{"formula": "Ca2Ir2GaSi", "sg": "P4mm", "xc": "DFT-r2SCAN", "density of electronic states g(E) within roughly 0.4 eV on either side of the Fermi level [states/eV per atom]": 0.382}
{"formula": "HfSeTe", "sg": "Cm", "xc": "r2SCAN+D3(BJ)", "volume per atom [Å3/atom]": 28.4}
{"formula": "zinc molybdenum oxide", "sg": "C2/m", "case": "neutral missing Zn atom (v(Zn)) (site 2 of 2), 24-atom supercell", "xc": "r2SCAN+SOC", "calculated maximum gap around the Fermi energy [eV]": 2.764, "calculated highest occupied to lowest unoccupied eigenvalue gap [eV]": 2.764, "lab value": "undoped ZnMoO4 (P2/c): band gap 3.17 eV (powder, diffuse reflectance)"}
{"formula": "Mg5SrSe6", "sg": "C2/m", "xc": "GLLB-SC", "remark": "doubtful", "electron band mass [m_0]": 0.20}
{"formula": "ordered Hf0.2Ti0.8C", "sg": "R-3m", "case": "Zr dopant on a Hf site (Zr(Hf)), 1 out of 4", "xc": "HISS", "density of electronic states g(E) within roughly 0.4 eV on either side of the Fermi level [states/eV per atom]": 0.086}
{"formula": "Ga4CoRu2Sc", "sg": "R-3m", "case": "(11-20) surface plane, d_slab = 10.6 Å", "xc": "DFT-r2SCAN", "E_surf [J/m^2]": 1.53}
{"formula": "Ag3Al5", "sg": "P4mm", "case": "Cd substituting for Al (site 5 of 5), 1 in 20", "xc": "DFT-r2SCAN", "density of electronic states g(E) within roughly 0.4 eV on either side of the Fermi level [states/eV per atom]": 0.263}
{"formula": "rubidium monouranate", "sg": "I4/mmm", "case": "(100) surface plane, d_slab = 10.8 Å", "xc": "DFT-HSE06", "calculated minimum direct band gap [eV]": 2.897}